Simulation summary

With DFT (PBE), we obtain for FePtPd$_{3}$Ni$_{3}$ (space group P-4m2, #115) (shear strain of +0.75% between the [001] and [100] directions) a net spin moment of 0.80 Bohr magnetons per atom.
Calculations on ordered CdS$_{0.5}$Se$_{0.5}$ (space group R3m, #160) with PW91 yield an elastic stiffness coefficient c$_{33}$ of 83.83 GPa, an elastic stiffness coefficient c$_{44}$ of 13.32 GPa, a ν (Hill average) of 0.361, a longitudinal acoustic velocity (polycrystalline average) of 3.802 km s⁻¹, an aggregate shear-wave velocity V$_{S}$ of 1.771 km s⁻¹ and a θ$_{D}$ from elastic constants of 195.8 K.
Calculations on SrTaNb$_{2}$C$_{6}$ (space group Cm, #8) ((010) plane strained biaxially by -3.6%) with r2SCAN meta-GGA yield an electronic DOS in a window of about ±0.2 eV centered on the Fermi energy of 0.395 states/eV per atom.
With PET-OMat-S (machine-learned potential), we obtain for La$_{2}$RuAlO$_{6}$ (space group P4/mmm, #123) a mean atomic volume of 11.8 Å3/atom.
With DFT (PBEsol), we obtain for cobalt blue (CoAl$_{2}$O$_{4}$) (at the lattice parameters of CoNi$_{2}$O$_{4}$) a maximum atom-resolved spin moment of 2.318 μB. When unstrained CoAl2O4 (spinel, Fd-3m) is measured, the ordered moment is 1.9 μB (for Co, collinear, along [001]).
With DFT (PBE), we obtain for ordered Cd$_{0.5}$Zn$_{0.5}$S (space group P3m1, #156) (+3% [11-20] uniaxial strain, lateral dimensions fixed) an effective mass of electrons of 0.14 m_0.
With EAM (force field), we obtain for FePd (space group Pm-3m, #221) (remark: not the ground state; without LO-TO splitting) a highest phonon wavenumber at q = 0 (without LO–TO splitting) of 226 cm-1.
Calculations on Ni$_{2}$Sn (space group P6$_{3}$/mmc, #194) (under 10 GPa) with DFT (PBEsol) yield a mean atomic volume of 12.8 Å3/atom.
Calculations on Ga$_{2}$AlN$_{3}$ (space group P3m1, #156) (-3% [11-20] uniaxial strain, lateral dimensions fixed) with DFT (PBEsol) yield a calculated direct band gap of 2.351 eV. In the lab, Ga2AlN3 (alloy, P63mc) shows a band gap of 4.09 eV (film, photoluminescence peak).
Calculations on rutile (TiO$_{2}$) with DFT (PBE) yield a m$_{h}$* (harmonic average over directions) of 3.358 m_0. In experiments on TiO2 (anatase, I41/amd), the hole mass is 0.8 m_e.
Calculations on rock-salt HgS with LDA (VWN) yield an electronic DOS in a window of about ±0.2 eV centered on the Fermi energy of 0.469 states/eV per atom and an average electron speed at the Fermi level of 5.907 10⁵ m/s.
With DFT (PBEsol), we obtain for Hf$_{3}$Zr$_{3}$AlGe (space group R-3, #148) an E$_{f}$ of -0.28 eV atom⁻¹.
With PBE+D3(BJ), we obtain for WSnS4 (space group P-6m2) a mean atomic volume of 19.5 Å3/atom.
With DFT-LDA, we obtain for ordered Ga$_{0.5}$Al$_{0.5}$P (space group Pmc2$_{1}$, #26) a density ρ of 3.322 g cm⁻³, an average distance from each atom to its closest neighbor of 2.339 angstrom, a cell length a of 3.819 angstrom, a unit cell dimension b of 6.607 angstrom, a c-axis lattice parameter of 6.286 angstrom and a mean distance d$_{avg}$ of the 4 nearest atoms from the P site of 2.344 angstrom.
With DFT (PBEsol), we obtain for ScYGa2N4 (space group Pm) (on the lattice of ScInGa2N4) a m$_{h}$* (harmonic average over directions) of 2.370 m_0.
Calculations on Mg$_{4}$TiSiO$_{8}$ (space group P3m1, #156) with revPBE yield a calculated band-gap energy of 4.42 eV.
With DFT-LDA, we obtain for NbWS$_{2}$Se$_{2}$ (space group P-6m2, #187) (under 1 GPa) an electronic DOS in a window of about ±0.2 eV centered on the Fermi energy of 0.481 states/eV per atom.
Calculations on Pb$_{2}$HfSnO$_{6}$ (space group P4/mmm, #123) with SevenNet-0 (machine-learned potential) (remark: without LO-TO splitting) yield a highest phonon wavenumber at q = 0 (without LO–TO splitting) of 724 cm-1.
With DFT-LDA, we obtain for an ultrathin sheet of AlBN$_{2}$ a calculated band-gap energy of 4.09 eV.
With DFT (PBE), we obtain for HfTaNb$_{4}$N$_{6}$ (space group P3m1, #156) a mean atomic volume of 11.1 Å3/atom.
With r2SCAN meta-GGA, we obtain for LiCu3Cr2F12 (space group Cmmm) a net spin moment of 0.22 Bohr magnetons per atom.
With r2SCAN meta-GGA, we obtain for SrBaZr2O6 (space group Amm2) (remark: doubtful) a m$_{h}$* (harmonic average over directions) of 1.303 m_0.
Calculations on InH$_{2}$F (space group P4/mmm, #123) (+1.5% [001] uniaxial strain, lateral dimensions fixed) with DFT (PBEsol) yield an electronic DOS in a window of about ±0.2 eV centered on the Fermi energy of 0.070 states/eV per atom, a strain energy of 2.235 meV/atom and a σ (uniaxial, tension positive) of 3.184 GPa.
With HSE06@PBE, we obtain for GeSiO4 (space group P21/c) (+1.5% uniaxial strain along [001]) a calculated direct band gap of 4.894 eV.